Task: estimate the GW (G₀W₀@PBEsol) result for Ga3AlO6 (Cm) (+1% biaxial strain in the (100) plane).
Answer: theoretical smallest direct gap 4.396 eV
Measurements on Al0.5Ga1.5O3 (alloy, monoclinic beta, C2/m) find a band gap of 5.15 eV (film, XPS energy loss onset).